DFT results

With PET-MAD-S 1.6 (machine-learned potential), we obtain for Al4GaAuSc [P4/mmm] a K_0 of 90 GPa.
With LDA, we obtain for AlAuTa [P6_3/mmc] a density of states N(E) averaged over approximately E_F ± 0.2 eV of 0.664 states/eV per atom.
Calculations on Bi2Ag3Rb2Fr [R-3m] with r2SCAN yield an electron band mass of 0.29 m0.
Calculations on AlN (shear strain of +1.5% between the [1-100] and [11-20] directions) with r2SCAN yield an E(ε) − E(0) of 0.991 meV/atom and a σ_shear of 2.042 GPa.
With PBEsol+DMFT, we obtain for VLiNaKTe4 [I-4] a largest local d moment surviving at long times in the paramagnet of 0.030 μB and a max. d-shell μ_inst of 1.800 μB.
Calculations on PtNi5Cr2 [I4/mmm] with v2-sregTM (remark: doubtful) yield a spin polarisation in the vicinity of the Fermi level of 59.95 %.
With PBEsol, we obtain for Ta2SrPb3O9 [P6_3/m] a K_0 of 91 GPa.
With r2SCAN+D3(BJ), we obtain for RbHS [Cmcm] (under biaxial strain of +2% in the (001) plane) a lowest zone-center optical phonon frequency (negative if imaginary) of 50.00 cm-1, a mean high-frequency relative permittivity of 2.710 and a n_∞ (orientational average) of 1.646.
With r2SCAN, we obtain for Ta4Zr3HfN4 [I4mm] a density of states N(E) averaged over approximately E_F ± 0.4 eV of 0.423 states/eV per atom, a frequency of the highest optical mode at Γ in the computed cell of 580.8 cm-1 and a ΔE_mix vs. P4/nmm ZrTaN and P4/nmm HfTaN of 1.010 meV/atom.
Calculations on ScO2 [C2/m] with BLYP (remark: without LO-TO splitting) yield a highest-frequency Γ mode without LO–TO splitting of 842 cm-1.
With PBEsol, we obtain for V2TaN3 [P4/mmm] (with the lattice vectors of TaNb2N3) a computed band gap of 0.00 eV.
Calculations on CdZnMg2Se4 [Cm] (+3% biaxial strain parallel to (010), zero out-of-plane strain) with PBEsol (remark: doubtful) yield a total (electronic + ionic) dielectric constant of 9.6.
With CHGNet 0.3.0 (machine-learned potential), we obtain for FeNaO3 [R-3c] (remark: not the ground state) a lowest zone-center optical phonon frequency (negative if imaginary) of 38.47 cm-1.
With PBEsol, we obtain for Au2Ca3SrSb2 [P-4m2] a computed band gap of 0.21 eV.
With LDA, we obtain for Co2Ge2STe3 [R3m] a computed band gap of 0.00 eV.
Calculations on Zn2Ag2Y [I4/mmm] (under biaxial strain of -2.4% in the (110) plane) with r2SCAN (remark: without LO-TO splitting) yield a highest-frequency Γ mode without LO–TO splitting of 249 cm-1.
Calculations on Rh2SrB2N [I4/mmm] (pressure: 5 GPa) with HSE06 yield a density of states N(E) averaged over approximately E_F ± 0.2 eV of 0.134 states/eV per atom.
Calculations on FeCoO3 [R3c] (with the lattice vectors of TiFeO3) with PBEsol yield a ⟨d_NN⟩ of 1.966 angstrom and a mean Co-site bond distance (CN = 6) of 1.986 angstrom.
Calculations on wurtzite BeS [P63mc] (+1% biaxial strain in the (0001) plane) with r2SCAN yield an E(ε) − E(0) of 2.005 meV/atom and a mean in-plane stress (negative in compression) of 2.294 GPa.
With PBEsol, we obtain for In2CdGeSbAs3 [Cm] (uniaxial strain ε = -0.75% along [010]) an atomic volume of 28.0 A^3/atom.
With LC-ωPBE, we obtain for PdZrSrBaO6 [F-43m] a K_0 of 189 GPa.
Calculations on Rh3W [P6_3/mmc] with LDA yield an atomic volume of 13.7 A^3/atom. Experiment gives it a volume of 14.00 Å³/atom (diffraction).
With PBEsol, we obtain for SnPb2CaTe4 [P4/mmm] (under biaxial strain of -1.2% in the (001) plane) an atomic volume of 31.8 A^3/atom.
With HSE12, we obtain for Ag2HgGeSSe3 [Cm] a computed band gap of 1.06 eV.